Task: estimate the PBE result for SnPbBa2O6 (#225) (remark: doubtful).
Answer: longitudinal speed of sound in a polycrystal 5.333 km/s, transverse speed of sound in a polycrystal 3.139 km/s and elastic Debye temperature 414.6 K

Q: What does MACE-MPA-0 (machine-learned potential) give for cubic ZrBaO3?
A: The longitudinal speed of sound in a polycrystal is 6.653 km/s, the transverse speed of sound in a polycrystal is 3.788 km/s and the elastic Debye temperature is 503.6 K.
In experiments on it, the Debye temperature is 544 K (from elastic constants, ultrasonic pulse echo).

Q: What does SevenNet-0 (machine-learned potential) give for AlInCu (#216)?
A: The longitudinal speed of sound in a polycrystal is 3.949 km/s, the transverse speed of sound in a polycrystal is 1.599 km/s and the elastic Debye temperature is 202.3 K.

Q: What does PET-MAD-S 1.6 (machine-learned potential) give for Ti4CN3 (#221) (pressure: 7.5 GPa)?
A: The longitudinal speed of sound in a polycrystal is 9.674 km/s, the transverse speed of sound in a polycrystal is 5.693 km/s and the elastic Debye temperature is 889.0 K.

Q: What does GFN1-xTB (tight binding) give for wurtzite Si0.5Ge0.5 (#186)?
A: The longitudinal speed of sound in a polycrystal is 5.910 km/s, the transverse speed of sound in a polycrystal is 3.238 km/s and the elastic Debye temperature is 377.1 K.

Q: What does PET-MAD-S 1.6 (machine-learned potential) give for L12 Pd3Sc (#221) (in the unit cell of LuPd3)?
A: The longitudinal speed of sound in a polycrystal is 4.219 km/s, the transverse speed of sound in a polycrystal is 2.256 km/s and the elastic Debye temperature is 293.9 K.

Task: estimate the PBE+D3(BJ) result for rock-salt AlP.
Answer: longitudinal speed of sound in a polycrystal 7.756 km/s, transverse speed of sound in a polycrystal 4.274 km/s and elastic Debye temperature 566.1 K
As measured, AlP (F-43m) has a Debye temperature of 687 K (300 K).

Task: estimate the MACE-MPA-0 (machine-learned potential) result for rock-salt VC (Fm-3m).
Answer: longitudinal speed of sound in a polycrystal 10.28 km/s, transverse speed of sound in a polycrystal 5.822 km/s and elastic Debye temperature 927.1 K